Computed values

Formula; Space group; observed; Theory; Mean atomic volume [A^3/atom]
Si2GeC; P-4m2; -; GFN1-xTB (tight binding); 16.3
Hf3TiO8; I-42m; -; MACE-MPA-0 (machine-learned potential); 11.1
W2MoSi6; C2/m; -; PBEsol; 13.3
tetragonal SiS2; I-42d; volume 21.34 Å³/atom (diffraction); PBE; 23.2
Zn4Si3GeN8; P1; -; PBE; 11.4
trigonal Co₃Fe₃Ni₂Pd; P31m; -; MACE-MPA-0 (machine-learned potential); 11.9
willemite-II N₄Si₃; -; N4Si3 (P63/m): volume 10.40 Å³/atom (295 K, diffraction); PET-OMat-S (machine-learned potential); 9.8
cubic IrNb₃; Pm-3n; volume 16.92 Å³/atom (diffraction); PW91; 17.5
monoclinic AlGa₂Li₃S₆; C2; -; PET-OMat-S+D3(BJ) (machine-learned potential); 18.6
rhombohedral F₃Sc; R-3c; F3Sc (Pm-3m): volume 16.15 Å³/atom (300 K, diffraction); PET-MAD-S 1.6 (machine-learned potential); 16.3
K4NiPdAs4; C2/m; -; PET-OMat-S (machine-learned potential); 28.3
cubic AuPt₃; Pm-3m; -; PBEsol; 15.6
tetragonal KLaO₆Ti₂; I-42m; -; PBE; 12.1
α2-AlTi₃; -; volume 16.72 Å³/atom (300 K, diffraction); EAM (force field); 17.2
monoclinic Ge₂LiN₆NaSi₂; Cm; -; PET-OMAD-S (machine-learned potential); 11.1
In3AsSb2; I-4m2; -; PET-MAD-S 1.6 (machine-learned potential); 32.7
Nb2Cr2CN; P4mm; -; r2SCAN; 11.3
TiNbN2; P3m1; -; PBE; 12.7
orthorhombic As₂GaIn₃P₂; Amm2; -; MACE-MPA-0+D3(BJ) (machine-learned potential); 25.8
orthorhombic ordered Sn₀.₅Ge₀.₂₅Si₀.₂₅; Pmm2; -; LDA; 26.9
zincblende CGe; -; -; rSCAN; 11.9
Ga2Al2As3P; Pm; -; WC; 22.6
Au3Bi3In2Sn; P3m1; -; PBE; 27.4
orthorhombic GePdPtSi; Pmc2₁; -; MACE-MPA-0 (machine-learned potential); 15.8
tetragonal Bi₂Ga₄PSb; I-42m; -; PET-MAD-S 1.6 (machine-learned potential); 27.9
GeSiO4; C2221; -; PBE+D3(BJ); 13.4
zincblende Si₀.₅Ge₀.₅; -; -; PBE; 22.1
monoclinic AlGa₃O₁₂Zn₆; Pm; -; LDA; 10.7
monoclinic ordered Si₀.₇₅Ge₀.₂₅O₂; C2; -; rigid-ion Morse (force field); 14.5
cubic ordered Al₀.₇₅In₀.₂₅Sb; P-43m; -; r2SCAN; 30.8
wakefieldite (O₄VY); -; volume 13.28 Å³/atom (diffraction); MACE-MPA-0 (machine-learned potential); 13.9
K2NiF4-type O₄Sr₂Ti; -; volume 13.58 Å³/atom (diffraction); PET-MAD-S 1.6+D3(BJ) (machine-learned potential); 13.5